First-principles data

| Crystal | Space group | System | Method | Volume [Å³ per atom] | experimental value |
|---|---|---|---|---|---|
| tetragonal Sr₂ZrHfO₆ | P4/mmm | at 8 GPa | PET-OMat-S (machine-learned potential) | 13.7 | - |
| monoclinic Ga₆P₂AsSb₃ | Pm | -0.8% isotropic strain within the (001) plane | DFT-PBEsol | 24.3 | - |
| KLaHf2O6 | Pmm2 | - | MACE-MPA-0 (machine-learned potential) | 14.1 | - |
| tetragonal copper gallium sulfide | P4/mmm | - | DFT-r2SCAN | 15.7 | CuGaS2 (I-42d): volume 18.72 Å³/atom (diffraction) |
| rhombohedral Hf₂Ti₃O₁₀ | R3̄m | at 5 GPa | DFT-PBE | 9.8 | - |
| δ′-NbN | P63/mmc | started as NiAs type | DFT-PBE | 10.9 | volume 10.55 Å³/atom (diffraction) |
| trigonal B₂CS | P3m1 | - | rev-vdW-DF2 | 9.8 | - |
| orthorhombic AlB₃N₄ | Imm2 | at 6 GPa | PBE+D4 | 9.1 | - |
| rhombohedral BiRuO₃ | R3c | +0.8% isotropic strain within the (0001) plane | DFT-PBE | 12.4 | - |
| PdAuAgIn | R-3m | - | MACE-MPA-0 (machine-learned potential) | 18.1 | - |
| monoclinic Ti₄MoN₅ | C2/m | -2% isotropic strain within the (001) plane | PET-OMAD-S (machine-learned potential) | 9.2 | - |
| orthorhombic InAl₂P₃ | Cmc2₁ | -0.75% isotropic strain within the (001) plane | DFT-PBE | 22.2 | - |
| rhombohedral MgCdSSe | R3m | - | DFT (LDA) | 24.4 | - |
| SrTi3O6 | P4/mmm | - | DFT-PBEsol | 11.3 | - |
| β′-AgZn | - | - | DFT-r2SCAN | 15.6 | volume 15.72 Å³/atom (diffraction) |
| Ga2Al2PSb3 | R3m | - | DFT-PBEsol | 26.8 | - |